ZrTiRu2Ir2Al2 (space group P-4m2) / HSE06 / theoretical bandgap energy 0.81 eV
Sr2PrY2As4Br (space group P63/mmc) / r2SCAN+rVV10 (remark: 4f moments left out) / magnetic moment 0.00 μB/atom
BaIrAl4Si2 (space group P4/mmm), gap: HSE06 / an index that was given by hand (remark: with an index that was given by hand) / mask's best-focus shift between two pitches 6.3 nm / absorber thickness for OD = 3 at λ = 193 nm 50 nm / photomask dense-line image contrast 95.3 % / index of refraction of the film at 193 nm 1.90 / film extinction coefficient at 193 nm 2.14
spinel CdAl2O4, wavelength: 213, thickness: 1000, diameter: 30, bias: 2, gap: HSE06, bands: semilocal / AMSET (on r2SCAN's bands) / μn (photodiode) 242.2 cm2/V·s / hole drift mobility in the photodiode 27.3 cm2/V·s
Ir2Si3 (space group P63/mmc), (20-21) facet / r²SCAN / γ_surf 1.53 J m⁻²
Mn2GaCr3Se8 (space group R-3m) / HSE06 / theoretical bandgap energy 1.06 eV
Ge2SeS (space group P21/m) / HSE06 / theoretical minimum direct energy gap 1.58 eV / theoretical Eg^SOC 1.52 eV; vs experimental value: Ge2SeS (alloy, Pnma): smallest direct gap 1.38 eV (polarised absorption and photoreflectance), band gap 1.38 eV (polarised absorption and photoreflectance)
Ba2NbSbO6 (space group R3) / r²SCAN / E_f -2.68 eV/atom
Ba3Ge4As6 (space group C2/m) / r2SCANh / E_f -0.66 eV/atom
HfSnO4 (space group Pmmm) / DD-RSH-CAM with spin-orbit coupling / theoretical bandgap energy 5.05 eV
Na2TaNbO4 (space group Pmma) / r²SCAN / theoretical bandgap energy 1.77 eV
Ni2HfTe2 (space group Pnma) / r²SCAN (remark: the magnetic order is undecided) / magnetic moment 0.00 μB/atom
TmZr6N8 (space group Fm-3m) / r²SCAN / mass per unit volume 7.19 g cm⁻³ / ΔE vs. competing phases 107 meV per atom / N(EF) 0.15 per eV per atom
CaYbSe2 (space group R-3m), temperature: 300 / HSE06 / BTE-predicted c-direction phonon thermal conductivity κph at 300 K in HSE06 3.63 W/(m·K)
TlSe-type TlInSe2 / r2SCAN+rVV10 / shear modulus G 16 GPa / elastic modulus 42 GPa
BeB2O4 (space group Pna21) / r²SCAN / shear modulus G 168 GPa / elastic modulus 397 GPa